| Formula | Symmetry | Case | Method | Remark | Result | expt. |
|---|---|---|---|---|---|---|
| MgCrO4 | I41/amd | (110) facet, slab thickness = 9.4 Å | MACE-MPA-0 (machine-learned potential) | - | surface energy 0.5 J/m² | - |
| 2H-MoTe2 | P63/mmc | sheet, 3 monolayers | r²SCAN | - | electron affinity 3.9 eV | MoTe2 (P63/mmc): electron affinity = 4.14 eV (film, 5.6 nm, UPS valence edge combined with the Tauc gap) |
| Li2TaNbO6 | R3 | neutral vacant Ta site, periodic cell with 40 atoms | PBE | - | calculated widest gap near the Fermi level 2.654 eV; calculated gap between filled and empty levels 0.000 eV | - |
| TiVS2Se2 | P3m1 | - | PBE+D2 | - | density of states within about 0.4 eV of the Fermi level 0.419 states/eV per atom; spin polarisation near the Fermi level -6.80 %; largest spin moment on one atom 0.753 μB | - |
| delta-MoN | P63mc | Nb substituting for Mo (site 1 of 2), 1 in 16 | PET-OMat-S (machine-learned potential) | - | substitution energy -0.9 eV | - |
| TlBiS2 | R-3m | (11-20) facet, slab thickness = 8.2 Å | PBE0@PBE | - | calculated band gap 2.7 eV | bulk TlBiS2 (R-3m): band gap = 0.4 eV |
| Pd | Fm-3m | (111) facet, slab thickness = 11.2 Å | PBEsol | - | mean distance to the nearest neighbour 2.733 Å; distance between the film's outermost nuclei 8.932 Å; shortest distance between two atoms 2.730 Å | - |
| In3Ga2AlN6 | Cm | neutral vacant Ga site (site 2 of 2), 36-atom cell, chemical potentials of the pure elements | LDA | doubtful: it includes the strain energy of another functional's geometry | formation energy 7.5 eV | - |
| PtSTe | P3m1 | - | LDA | - | density of states within about 0.2 eV of the Fermi level 0.283 states/eV per atom; mean Fermi velocity 5.028 10⁵ m/s | - |
| Ge2PbC3 | P3m1 | neutral Ge vacancy (site 2 of 2), 24-atom cell, from the pure elements | PBEsol | - | formation energy 3.9 eV | - |
| stishovite (SiO2) | - | P-on-O substitution, site fraction 1/16 | LAK | - | calculated gap between filled and empty levels 1.973 eV | - |
| Ti2NbN3 | I4/mmm | - | PBEsol | - | density of states within about 0.2 eV of the Fermi level 0.418 states/eV per atom | - |
| AgTcO4 | I41/a | - | LDA | - | lattice constant a 5.142 Å; lattice constant c 11.06 Å; density 6.127 g/cm³; mean distance to the nearest neighbour 1.833 Å; shortest distance between two atoms 1.726 Å | a = 5.319, c = 11.875 Å (scheelite, X-ray diffraction) |
| MnP-type RhGe | - | - | PBE | doubtful: it includes the strain energy of another functional's geometry | formation energy -0.5 eV per atom | formation enthalpy = -113.8 kJ/mol (direct synthesis calorimetry) |
| PdSe2 | Pbca | neutral Se antisite on the Pd site, 24-atom supercell, Se-rich conditions | rVV10 | - | formation energy 1.1 eV | - |
| ordered Ge0.5Si0.5O2 | P-421m | (100) facet, slab thickness = 4.3 Å | PBEsol | - | surface energy 1.1 J/m² | - |
| GeSe2 | Ibam | - | r2SCAN+D3(BJ) | - | calculated band gap 0.9 eV | GeSe2 (amorphous): optical gap = 2.2 eV (optical absorption) |
| Mo | - | (001) film, thickness ≈ 8 Å, Ta substituted for the outermost Mo | PBE | - | calculated band gap 0.0 eV | - |
| ordered CdS0.5Se0.5 | R-3m | neutral Se antisite on the S site, periodic cell with 28 atoms | PBE+D3 | - | density of states within about 0.4 eV of the Fermi level 0.119 states/eV per atom | - |
| CoNi2 | - | (0001) film, about 12 Å thick ({111} on the underlying cubic axes), with Pt for the outermost Ni | optB88-vdW | - | net magnetic moment 0.9 μB per atom | - |
| ordered In0.4Ga0.6Sb | Imm2 | (100) facet, slab thickness = 6.7 Å | PBEsol | - | ionization potential 4.7 eV | - |
| Pb5Se4Te | C2/m | - | r²SCAN | - | calculated widest gap near the Fermi level 0.639 eV; calculated gap between filled and empty levels 0.639 eV | - |
| InPb | C2/m | (010) surface, 13.7 Å film | WC | doubtful: it includes the strain energy of another functional's geometry | surface energy 0.5 J/m² | - |
| InAlSe3 | R3c | (11-20) surface, 10.0 Å film | PBEsol | - | electron affinity 4.9 eV | - |
| NbWS2Se2 | P-6m2 | neutral vacant W site, periodic cell with 24 atoms | GFN1-xTB (tight binding) | doubtful: it relaxed to a cell whose proportions differ from the given one's by over 8% | density of states within about 0.4 eV of the Fermi level 0.831 states/eV per atom | - |
| NiAs-type CrSb | P63/mmc | (11-20) facet, slab thickness = 7.9 Å | PBE | - | work function 4.4 eV | - |
| BaTe | - | (110) film, thickness ≈ 10 Å, Sr substituted for the outermost Ba | HSE06@PBE | - | calculated band gap 2.4 eV | - |
| Cd5S3Se2 | R3m | neutral Cd vacancy (site 2 of 5), 30-atom cell | PBEsol+D3 | doubtful: the moment doesn't fit the electron count, so bands are partly filled on this k-mesh | calculated widest gap near the Fermi level 0.863 eV; calculated gap between filled and empty levels 0.000 eV | - |
| MgHg2Te3 | I-4m2 | - | r²SCAN | - | lattice constant a 4.638 Å; lattice constant c 19.48 Å; density 6.407 g/cm³; mean distance to the nearest neighbour 2.820 Å; mean distance from Hg to its 4 nearest neighbours 2.848 Å | - |
| MgCr2O4 | I41/amd | neutral O vacancy, 28-atom cell | PBE | - | calculated widest gap near the Fermi level 1.202 eV; calculated gap between filled and empty levels 1.202 eV | MgCr2O4 (Fd-3m): band gap = 3.47 eV (nanostructure, UV-vis absorbance) |
| HfTaW2O8 | P-1 | - | optB88-vdW | doubtful: the cell and its end members may not have kept one structure | energy of mixing from HfW3O8 and HfTa3O8 in the C2/m structure 0.640 meV/atom | - |
| Si3C2Ge | I-4m2 | - | PBEsol | - | volume 13 Å³ per atom | - |